Calculated properties

ordered Al0.5Ga0.5As (space group P3m1) by HSE06@PBE → calculated min. direct gap 1.464 eV
Co1 Mn1 S2 (space group R-3m), +2% uniaxial deformation along [0001], cell otherwise fixed by LDA → calculated band gap Eg 0.00 eV
WSSe (space group R3m) by PBE+D3(BJ) → calculated min. direct gap 1.812 eV; vs observed: WSSe (alloy, P63/mmc): optical gap = 1.77 eV (1 layer, micro-photoluminescence peak)
V (space group Im-3m) by PBE → density of states within about 0.2 eV of the Fermi energy 1.788 states/eV per atom, average electron speed at the Fermi level 3.914 10⁵ m/s
K4PbCS (space group R3m) by PBE+D3 → effective mass of electrons 1.86 m0
Br1 Cs2 F1 (space group P4/mbm) by vdW-DF-C09 → compression modulus 22 GPa
Al1 Li1 O2 (space group P3m1) by PBE+D3(BJ) → calculated min. direct gap 2.105 eV
Ge2Si3O10 (space group C2) by AM05 → calculated min. direct gap 4.733 eV
C2 W1 Zr1 (space group P-6m2) by PBE → elastic-constant Debye temperature TD 546.7 K
Li1 Sb1 Se1 Te1 (space group P3m1) by SevenNet-l3i5 (machine-learned potential) → softest optical mode frequency at q = 0 (negative if unstable) 50.33 cm^-1
Si4C3Ge (space group Pm) by PBEsol → V/N 12.5 Å³ per atom
ZnTe (space group F-43m), +1% biaxial strain in the (110) plane by PBEsol (remark: without LO-TO splitting) → highest Γ-point phonon frequency 178 cm^-1; vs observed: unstrained ZnTe (zinc blende, F-43m): highest zone-centre phonon = 177 cm⁻¹ (single crystal, 300 K, off-resonance Raman)
Ge1 O6 Si2 (space group C222), (001) in-plane biaxial strain of -2.4% by rigid-ion Morse (force field) → E_strain 7.172 meV per atom, mean biaxial stress (tension positive) -3.241 GPa
C2 Si1 Zr1 (space group Cm), uniaxial strain ∥ [001]: -3% by HSE06@PBE → calculated band gap Eg 0.65 eV
CsCu2Cl3 (space group Cmcm), on the lattice of CsCu2Br3 by HSEsol → calculated min. direct gap 3.489 eV
ordered Sn0.25Ge0.125Si0.625 (space group Cm), uniaxial strain ∥ [001]: +0.8% by GFN1-xTB (tight binding) → E_strain 0.298 meV per atom, σ (uniaxial, tension positive) 0.499 GPa